Task: estimate the TPSS result for ScGe₂TaO₆ [Fm3̄m].
Answer: average volume per atom 12.9 Å^3/atom

Task: estimate the SevenNet-l3i5 (machine-learned potential) result for NbRuCo3Cu3 [P-4m2].
Answer: ΔE_f 0.14 eV/atom

Q: What does PBE give for FeSi₂ [P6/mmm] (remark: doubtful)?
A: The average volume per atom is 12.2 Å^3/atom.
Experiment gives FeSi2 (P4/mmm) a volume of 12.88 Å³/atom (diffraction).

Q: What does B3LYP give for Hf2GeSiO8 [I-4m2]?
A: The computed bandgap is 7.16 eV.

Task: estimate the rigid-ion Morse (force field) result for Sr₂CaO₃ [P3̄m1] (-2.4% equibiaxial strain in (0001)).
Answer: average volume per atom 15.4 Å^3/atom

Q: What does PBEsol give for CuPt-ordered GaP₀.₅As₀.₅ (+1.5% equibiaxial strain in (112̄0))?
A: The lattice parameter a is 3.959 angstrom, the length of lattice vector c is 19.51 angstrom, the D_calc is 4.667 g cm⁻³, the average nearest-neighbour interatomic distance is 2.397 angstrom, the shortest As nearest-neighbour distance is 2.431 angstrom and the distance from arsenic to the furthest atom in its first coordination sphere is 2.476 angstrom.

Q: What does HSE06@PBE give for InGa₅N₆ [R3] (+0.8% equibiaxial strain in (112̄0))?
A: The computed bandgap is 2.20 eV.

Q: What does PBEsol give for ordered CdS₀.₆Se₀.₄ [R3m] (+1% equibiaxial strain in (0001))?
A: The strain energy is 1.509 meV per atom and the ⟨σ_∥⟩ (tension positive) is 0.927 GPa.

Q: What does PBEsol give for SrBiCuSe3 [Cmcm] (on the lattice of SrBiCuS3)?
A: The computed bandgap is 1.32 eV.

Task: estimate the PBEsol result for La₂ScAlO₆ [C2/m] (+3% equibiaxial strain in (100)).
Answer: effective mass of electrons 0.89 m₀

Task: estimate the HSE06@PBE result for ordered Ge₀.₅Sn₀.₅O₂ [P6̄m2].
Answer: computed smallest direct gap 4.026 eV

Task: estimate the AM05 result for hcp Y [P6₃/mmc].
Answer: average volume per atom 31.5 Å^3/atom
Measurements on it find a volume of 33.01 Å³/atom (diffraction).

Q: What does PBE+D3(BJ) give for ordered Cd₀.₅Hg₀.₅Se₀.₅Te₀.₅ [R3m] (+3% equibiaxial strain in (0001)) (remark: without LO-TO splitting)?
A: The highest phonon wavenumber at q = 0 (without LO–TO splitting) is 157 1/cm.

Task: estimate the rev-vdW-DF2 result for AgAuReCl6 [R3].
Answer: net magnetization 0.33 μB/atom

Q: What does rev-vdW-DF2 give for Ba2CdB6O12 [R-3] (remark: doubtful: it includes the strain energy of another functional's geometry)?
A: The ΔE_f is -2.66 eV/atom.

Task: estimate the SCAN result for MnCoS [P4̄3m] (remark: doubtful: it includes the strain energy of another functional's geometry).
Answer: ΔE_f 0.04 eV/atom

Task: estimate the PBE result for InAlO₃ [P6₃/mmc].
Answer: directionally averaged hole effective mass (harmonic mean) 1.481 m₀

Q: What does rev-vdW-DF2 give for AuTlI₄ [P2₁/c] (+0.5% equibiaxial strain in (001))?
A: The average volume per atom is 39.9 Å^3/atom.

Q: What does r²SCAN give for TaNbO₅ [Pm]?
A: The shortest Ta nearest-neighbour distance is 1.929 angstrom and the distance from tantalum to the furthest atom in its first coordination sphere is 2.174 angstrom.

Task: estimate the MACE-MPA-0 (machine-learned potential) result for defect chalcopyrite ZnIn₂Se₄.
Answer: average volume per atom 28.6 Å^3/atom
Experiment gives ZnIn2Se4 (I-4) a volume of 26.60 Å³/atom (diffraction).

Q: What does HSE06@PBE give for ordered InGa₀.₅Al₀.₅S₃ [P6̄m2] (1 GPa)?
A: The computed smallest direct gap is 1.131 eV.

Task: estimate the PBE+U result for Li4Cr3Mn3O12 [F222].
Answer: net magnetization 0.86 μB/atom

Task: estimate the GW (G₀W₀@PBE) result for KMgBi [P4/nmm].
Answer: computed bandgap 0.85 eV
In the lab, it shows a band gap of 0.02 eV (single crystal, 5.2 K, scanning tunnelling spectroscopy).

Task: estimate the PBE result for Ba₂TiO₄ [I4/mmm] (constrained to the Ba₂HfO₄ lattice) (remark: without LO-TO splitting).
Answer: highest phonon wavenumber at q = 0 (without LO–TO splitting) 493 1/cm

Task: estimate the LDA result for BaHI [P4/nmm].
Answer: total (electronic + ionic) dielectric constant 9.4

Task: estimate the PBE result for IrWO₅ [Amm2] (+0.8% equibiaxial strain in (001)).
Answer: computed bandgap 0.00 eV

Task: estimate the PBE result for Ag₂In [P6₃/mmc].
Answer: average volume per atom 19.6 Å^3/atom

Task: estimate the PBEsol result for Zn2GeSiN4 [P21] (+3% biaxial strain in the (001) plane, other dimensions held) (remark: doubtful).
Answer: directionally averaged hole effective mass (harmonic mean) 0.671 m₀

Q: What does PBE give for Al₂B₂N₃As [Pmm2]?
A: The density of electronic states g(E) within roughly 0.2 eV on either side of the Fermi level is 0.224 states/eV per atom.

Q: What does PBEsol give for ordered MgS₀.₅Te₀.₅ [P3m1]?
A: The effective mass of electrons is 0.23 m₀.

Task: estimate the GFN1-xTB (tight binding) result for NbMo3Se8 [Pmm2] (+3% uniaxial strain along [001], other dimensions held) (remark: doubtful: it relaxed to a cell whose proportions differ from the given one's by over 8%).
Answer: computed bandgap 0.00 eV

Q: What does PBE give for an isolated sheet of ordered ZrSe₁.₅Te₀.₅ (constrained to the W₂Se₃Te lattice)?
A: The N(E_F) is 0.591 states/eV per atom.